formula & symmetry & method & remark & result & expt. \\
\hline
F4 Fe1 Li1 & C2 & r²SCAN & - & maximum on-site magnetic moment 3.98 μ_B; volume magnetization μ$_{0M}$ 0.31 T; energy by which FM order is favored over the best competing order -75 meV per magnetic atom & - \\
samarium nitride & Fm-3m & HSE06 & 4f levels left out & theoretical minimum vertical gap between the valence and conduction bands 0.84 eV & SmN (Fm-3m): smallest direct gap 1.3 eV (film, optical reflection and transmission) \\
Cu1 La2 O6 Sn1 & P2$_{1}$/c & r²SCAN & - & density ρ 7.03 g/cc; E$_{coh}$ 5.81 eV atom⁻¹ & - \\
Ag2S & Cmcm & r2SCANh & - & theoretical electronic band gap 2.17 eV & Ag2S (low-temperature monoclinic, P21/c): band gap 1.0 eV (298 K) \\
F6 Li1 Mn2 & C2/c & GGA-PBE & - & maximum on-site magnetic moment 3.98 μ_B; volume magnetization μ$_{0M}$ 0.00 T; energy by which FM order is favored over the best competing order -7 meV per magnetic atom & - \\
K1 Sb1 Zn1 & P-6m2 & HSE06 & - & magnetic moment 0.00 μB per atom & - \\
ordered Y$_{2}$Se$_{2.5}$S$_{0.5}$ & Pmc2$_{1}$ & r²SCAN & - & magnetic moment 0.00 μB per atom & - \\
beryllium tetrafluoroborate & C2 & r²SCAN & - & magnetic moment 0.00 μB per atom & - \\
Au1 Cs1 O1 & Cmcm & derived from G₀W₀@HSE06 & - & E$_{g}$(G0W0) − E$_{g}$(HSE06) 0.93 eV & - \\
Cs3 Ni1 O6 & P-1 & r2SCAN+U & - & density ρ 4.02 g/cc; energy above the convex hull of competing phases 14 meV/atom & - \\
Ba1 Bi1 Pb1 Sb1 & Pmmm & optB86b-vdW & - & theoretical electronic band gap 0.00 eV & - \\
MgZrAu2 & Fm-3m & GGA-PBE & - & average volume per atom 19.1 Å³ per atom & - \\